{"compound": "NbMnCo2", "space_group": "Imm2", "method": "DFT (r2SCAN)", "magnetic moment [μB per atom]": 1.4}
{"compound": "PdCu47Ge6", "space_group": "P1", "system": "(001) surface", "method": "DFT (r2SCAN)", "specific surface energy [J/m²]": 0.7}
{"compound": "Li5Zn2N3", "space_group": "No. 166", "method": "r²SCANh", "average volume per atom [A^3/atom]": 10}
{"compound": "MgZn3O4", "space_group": "Pmn21", "system": "(210) surface", "method": "DFT (r2SCAN)", "specific surface energy [J/m²]": 1.2}
{"compound": "Mn6C3Sb2", "space_group": "No. 84", "method": "DFT (r2SCAN)", "average surface energy γ_avg of the Wulff particle [J/m²]": 0.95, "surface area fraction of the dominant form on the equilibrium crystal shape [%]": 53, "flatness of the Wulff construction": 1, "elongation of the crystal's equilibrium form": 1.16, "Wulff shape sphericity Ψ": 0.90, "E_f of a 5 nm nanoparticle [eV/atom]": 0.070}
{"compound": "Mg2Sn3O8", "space_group": "P63mc", "method": "hybrid DFT (HSE06)", "calculated electronic band gap [eV]": 4.0}
{"compound": "HfPtSn", "space_group": "F-43m", "method": "r²SCAN+rVV10", "ΔEf [eV/atom]": -1.1}
{"compound": "LaSbS3", "space_group": "Pnma", "method": "hybrid DFT (HSE06)", "calculated min. direct gap [eV]": 1.92, "calculated energy gap including spin-orbit interaction [eV]": 1.76}
{"compound": "CsPa3O8", "space_group": "No. 63", "method": "r²SCAN+rVV10", "magnetic moment [μB per atom]": 0.0}
{"compound": "CuPdVO6", "space_group": "No. 113", "method": "DFT (r2SCAN)", "largest local moment [μB]": 0.87, "saturation magnetization [T]": 0.00, "abs(P(EF)) [%]": 0.00, "energetic preference for ferromagnetism over the lowest-lying alternative ordering [meV per magnetic atom]": -86}
{"compound": "Rb3Mg2ICl6", "space_group": "I4/mmm", "method": "hybrid DFT (HSE06)", "calculated electronic band gap [eV]": 5.0}
{"compound": "SrGe2", "space_group": "No. 141", "experimental value": "SrGe2 (P-3m1): volume 25.11 Å³/atom (diffraction)", "method": "DFT (r2SCAN)", "average volume per atom [A^3/atom]": 25}
{"compound": "Fe5Co3", "space_group": "Im-3m", "method": "DFT (r2SCAN)", "modulus of elasticity in shear [GPa]": 121, "Young's modulus [GPa]": 304}
{"compound": "La2SnO2S3", "space_group": "No. 62", "method": "r²SCAN+rVV10", "modulus of elasticity in shear [GPa]": 40, "Young's modulus [GPa]": 101}
{"compound": "Pt4CuAu4Hg3", "space_group": "No. 156", "method": "DFT (r2SCAN)", "calculated electronic band gap [eV]": 0.0}
{"compound": "A15 Mo3Ge", "method": "DFT (r2SCAN)", "magnetic moment [μB per atom]": 0.0}
{"compound": "Ni15Zn12Al2As2", "space_group": "P2/m", "method": "DFT (r2SCAN)", "magnetic moment [μB per atom]": 0.0}
{"compound": "InTaO4(110) surface", "space_group": "No. 109", "method": "DFT (r2SCAN)", "specific surface energy [J/m²]": 1.1}
{"compound": "Cd4Nb3SbO14", "space_group": "No. 166", "method": "hybrid DFT (HSE06)", "calculated min. direct gap [eV]": 3.90}
{"compound": "BaLaSbS2", "space_group": "P4/nmm", "method": "r²SCAN+rVV10", "ΔEf [eV/atom]": -2.0}
{"compound": "VO(AsO4)", "space_group": "Pnma", "method": "r²SCAN+rVV10", "ΔEf [eV/atom]": -1.9}
{"compound": "Ba2ZnPoO6", "space_group": "No. 225", "method": "DFT (r2SCAN)", "average volume per atom [A^3/atom]": 14}
{"compound": "Pd3Ga2Sn4(10-11) surface", "space_group": "No. 164", "method": "DFT (r2SCAN)", "work function φ [eV]": 4.4}
{"compound": "BiZn23GaCr7N32", "space_group": "No. 8", "method": "DFT (r2SCAN)", "density [g cm⁻³]": 5.85, "cohesive energy (E_coh) [eV/atom]": 3.60}